Calculated properties

## Au2 Br3 Cl1 (space group Pm), at 2 GPa
rVV10 results
calculated electronic band gap: 0.00 eV

## NbPd2 (space group Immm), at 2 GPa
TM results
calculated electronic band gap: 0.00 eV

## anatase TiO2 (space group I4_1/amd)
HSE results
calculated electronic band gap: 3.64 eV
observed: band gap = 3.15 eV (anatase)

## Na2SrSiO4 (space group I-42m)
PBEsol+D3 results
calculated electronic band gap: 3.97 eV

## BeGeP2 (space group I-42d)
r²SCAN results
calculated electronic band gap: 1.14 eV

## Ga6PN3Sb2 (space group Cm)
HISS+SOC results
calculated electronic band gap: 0.00 eV

## Ag1 Al1 Ba1 Ge2 (space group I-4m2)
HSE results
calculated electronic band gap: 0.00 eV

## Ag2 In2 S3 Se1 (space group C2), +1% biaxial strain in the (001) plane
evGW0@r2SCAN results
calculated electronic band gap: 1.16 eV

## Ag1 Li1 Na1 P1 (space group F-43m)
HSE results
calculated electronic band gap: 0.74 eV

## rock salt BaO (space group Fm-3m)
HSE results
calculated electronic band gap: 3.32 eV
observed: band gap = 3.95 eV

## Mn1 S2 (space group P-3m1)
LDA results
calculated electronic band gap: 0.00 eV
observed: Mn1 S2 (Pa-3): band gap = 2.0 eV (approximate value quoted from Zhou et al.)

## I1 Mg1 Sb1 Se2 (space group C2/m), +1.6% uniaxial strain along [100]
HISS results
calculated electronic band gap: 2.22 eV

## I2 Na1 (space group C2/m)
r²SCAN results
calculated electronic band gap: 2.06 eV

## Br1 Ca2 I5 K2 (space group Amm2)
HSE results
calculated electronic band gap: 4.73 eV

## Al3As2Sb (space group I-4m2), at 6 GPa
HSE results
calculated electronic band gap: 1.65 eV

## Au1 Ru2 Y3 (space group P4/mmm), +3% uniaxial strain along [100], other dimensions held
HSE results
calculated electronic band gap: 0.00 eV

## calcite (CaCO3), at 2.5 GPa
GGA-PBEsol results
calculated electronic band gap: 5.03 eV

## Co1 Sn2 (space group Fm-3m), -0.5% biaxial strain in the (001) plane
r2SCAN+rVV10+SOC results
calculated electronic band gap: 0.00 eV

## NbN (space group Pm-3m)
HSE results
calculated electronic band gap: 0.00 eV
observed: NbN (δ, cubic, Fm-3m): band gap = 0 eV (a metal, no gap)

## Ca1 Cd1 Si1 (space group Cmcm)
HSE results
calculated electronic band gap: 0.00 eV

## Bi4 Cd2 Ge1 Si1 (space group I-4)
LDA results
calculated electronic band gap: 0.00 eV

## Al2 Ga1 In1 Se3 Te1 (space group Cm)
r2SCAN+rVV10 results
calculated electronic band gap: 1.36 eV

## In1 Lu1 Mg2 Y2 (space group P-3m1), -0.75% biaxial strain in the (0001) plane
HSE results
calculated electronic band gap: 0.00 eV

## Cd5 S4 Se2 Zn1 (space group Pmm2)
RS-DDH results
calculated electronic band gap: 2.10 eV

## Al1 In1 N4 Sc2 (space group Pm), +1% biaxial strain in the (010) plane
GGA-PBEsol results
calculated electronic band gap: 1.83 eV

## EuAuGe (space group P-6m2)
HSE results
calculated electronic band gap: 0.00 eV

## Ag1 F6 Ga1 Sn1 (space group P3)
HSE results
calculated electronic band gap: 5.00 eV

## N1 Ta1 V1 (space group P-3m1), on the lattice of TaNbN
LAK results
calculated electronic band gap: 0.00 eV

## Ge2 Mg1 Pt1 Y1 (space group I-4m2)
r²SCAN results
calculated electronic band gap: 0.00 eV

## Ba1 Si2 (space group P6/mmm)
MN12-SX results
calculated electronic band gap: 0.00 eV
observed: Ba1 Si2 (Pnma): band gap = 1.24 eV (diffuse reflectance)

## As1 Br1 Cl1 Cu1 Li4 (space group Imm2)
GW (G₀W₀@r2SCAN) results
calculated electronic band gap: 2.14 eV

## MnZn2CoSe4 (space group P-42m)
HSE results
calculated electronic band gap: 1.84 eV